{"compound": "ScInO3", "space_group": "P6_3/mmc", "method": "GW (G₀W₀@PBEsol)", "calculated smallest direct gap [eV]": 3.627}
{"compound": "C7H9N", "space_group": "Fdd2", "system": "at 1.5 GPa", "method": "HSE06+D3", "calculated smallest direct gap [eV]": 5.303}
{"compound": "C6H12N2PdS4", "space_group": "P-1", "method": "rVV10", "calculated smallest direct gap [eV]": 2.078}
{"compound": "HfNAt", "space_group": "Pmmn", "method": "vdW-DF2", "calculated smallest direct gap [eV]": 1.281}
{"compound": "monoclinic zirconium oxide", "space_group": "P2_1/c", "system": "-3% uniaxial strain along [001]", "method": "DFT-PBEsol", "calculated smallest direct gap [eV]": 3.830, "lab value": "unstrained ZrO2 (monoclinic, P21/c): smallest direct gap 5.3 eV (electron energy loss spectroscopy)"}
{"compound": "Bi2RuTiO6", "space_group": "R-3m", "method": "HSEsol", "calculated smallest direct gap [eV]": 0.636}
{"compound": "SrLu2HfO6", "space_group": "R-3", "method": "DFT-HSE06", "calculated smallest direct gap [eV]": 5.730, "Hill-averaged shear modulus GH [GPa]": 67.90, "E_VRH [GPa]": 171.8, "elastic tensor component C11 [GPa]": 244.3, "elastic tensor component C12 [GPa]": 94.88, "elastic tensor component C13 [GPa]": 55.91}
{"compound": "CdMg7S6Se2", "space_group": "P3m1", "method": "r2SCANh", "calculated smallest direct gap [eV]": 3.549}
{"compound": "C18H8N4O2", "space_group": "C2/m", "system": "at 4 GPa", "method": "DSH", "calculated smallest direct gap [eV]": 3.065}
{"compound": "YAl3B4O12", "space_group": "R32", "system": "at 16 GPa", "method": "DFT-PBEsol", "calculated smallest direct gap [eV]": 5.575, "lab value": "YAl3B4O12 (R32) at ambient pressure: optical gap 7.5 eV (ultraviolet transmission cutoff)"}
{"compound": "SnGeSi4N8", "space_group": "Pm", "method": "HSE06@PBE", "calculated smallest direct gap [eV]": 4.362}
{"compound": "SnC2N2Se2", "space_group": "P-1", "system": "at 3 GPa", "method": "DSH", "calculated smallest direct gap [eV]": 3.161}